We ran r2SCAN on Tl₃TaS₄ (space group I4̄3m) and found that its volume is 29 Å³/atom. Experimentally, Tl3TaS4 (I-43m) has a volume of 28.20 Å³/atom (diffraction).

When Ba₈Sn₄S₁₅ (space group Pca2₁) is calculated with BLYP (remark: it relaxed far from the starting structure), the volume is 32 Å³/atom.

When B2 ScPt (space group Pm-3m) is calculated with PBE, the volume is 18 Å³/atom. When ScPt (Pm-3m) is measured, the volume is 17.45 Å³/atom (diffraction).

When Cs₂HgSe₂ (space group Pbam) is calculated with rVV10, the volume is 41 Å³/atom. Measurements on Cs2HgSe2 (Pbam) find a volume of 39.83 Å³/atom (100 K, diffraction).

We ran HSE06+D3 on Ni₂TaAl (space group Fm3̄m) and found that its volume is 13 Å³/atom.

We ran r²SCAN+D3 on anatase (titanium(IV) oxide) and found that its volume is 11 Å³/atom. In experiments on it, the volume is 11.36 Å³/atom (diffraction).

When nickel (space group Fm3̄m) is calculated with PBE, the volume is 11 Å³/atom. Measurements on Ni (Fm-3m) find a volume of 10.94 Å³/atom (293 K, diffraction).

We ran optB86b-vdW on FeB-type MnB (space group Pnma) and found that its volume is 8 Å³/atom. Experiment gives MnB (Pnma) a volume of 8.59 Å³/atom (300 K, diffraction).

We ran MS2 on Cd₄P₂I₃ (space group Pbca) and found that its volume is 29 Å³/atom. As measured, Cd4P2I3 (Pbca) has a volume of 28.83 Å³/atom (diffraction).

When ScSI (space group Pmmn) is calculated with PBEsol, the volume is 29 Å³/atom.

We ran AM05 on willemite (zinc orthosilicate) and found that its volume is 13 Å³/atom. Measurements on Zn2SiO4 (R-3) find a volume of 12.52 Å³/atom (diffraction).

We ran revTPSS on CePt (space group Cmcm) and found that its volume is 23 Å³/atom. When it is measured, the volume is 23.78 Å³/atom (diffraction).